Simulation summary

In experiments on AgGaSe2 (I-42d), the band gap is 1.83 eV. DD-r2SCANH with spin-orbit coupling predicts that chalcopyrite AgGaSe2 has a calculated band gap of 1.6 eV.
r2SCAN predicts that Ag2GaBSe4 (space group I-4, No. 82) has a calculated band gap of 1.3 eV.
r2SCAN predicts that Cs8SnSb4 (space group Fd-3m) has a calculated band gap of 0.2 eV.
r2SCAN predicts that Pd5TlGe (palladium thallium germanide) (space group P4/mmm, No. 123) has a calculated band gap of 0.0 eV.
r2SCAN gives Mg3Al3N5 (magnesium aluminum nitride) (space group R3m, No. 160) a calculated band gap of 2.7 eV.
r2SCAN+rVV10 predicts that PbAl6P6Se2S24 (space group P1, No. 1) has a calculated band gap of 1.7 eV.
HSE06 predicts that KRaHgAs (space group F-43m) has a calculated band gap of 1.2 eV.
r2SCAN+rVV10 predicts that Cs2BeSnTe4 (cesium beryllium tin telluride) (space group Fddd, No. 70) has a calculated band gap of 1.3 eV.
In the lab, ZnAs2 (monoclinic, P21/c) shows a band gap of 1.05 eV (exciton optical spectroscopy). HSE06 predicts that ZnAs2 (zinc arsenide) (space group Pna21, No. 33) has a calculated band gap of 1.7 eV.
r2SCAN predicts that Tc6IrSi (technetium iridium silicide) (space group P-6m2, No. 187) has a calculated band gap of 0.0 eV.
r2SCANh predicts that WMo2O6 (space group P-31m) has a calculated band gap of 1.1 eV.
HSE06 predicts that PbThMo10Re2Se6S10 (space group P-1, No. 2) has a calculated band gap of 1.5 eV.
r2SCAN+rVV10 gives Cs2InAsTe (space group C2/m, No. 12) a calculated band gap of 1.5 eV.
HSE06 gives Ag2In2Te3S (space group C2, No. 5) a calculated band gap of 1.1 eV.
r2SCAN gives In3O3N (space group R-3m) a calculated band gap of 0.6 eV.
HSE06 predicts that ZnSi2C2 (space group R-3m, No. 166) has a calculated band gap of 0.0 eV.
HSE06 gives Hg5S4O14 (space group C2, No. 5) a calculated band gap of 3.4 eV.
HSE06 predicts that CaBi2Ta2O9 (calcium bismuth tantalum oxide) (space group C2/m, No. 12) has a calculated band gap of 3.6 eV.
HSE06 predicts that HfVN3 (hafnium vanadium nitride) (space group P63/mmc, No. 194) has a calculated band gap of 0.0 eV.
r2SCAN predicts that Zr7Al4C10 (zirconium aluminum carbide) (space group P-3m1, No. 164) has a calculated band gap of 0.0 eV.
Measurements on Bi2O3 (α, monoclinic, P21/c) find a band gap of 2.85 eV. r2SCANh gives Bi2O3 (bismuth oxide) (space group P63mc, No. 186) a calculated band gap of 2.6 eV.
HSE06 predicts that OsV2S6 (osmium vanadium sulfide) (space group P63/mcm, No. 193) has a calculated band gap of 1.3 eV.
DD-RSH-CAM with spin-orbit coupling predicts that Cs4Te3S3 (space group P21, No. 4) has a calculated band gap of 2.1 eV.
r2SCAN gives Zn(NH2)F (space group I4mm) a calculated band gap of 3.0 eV.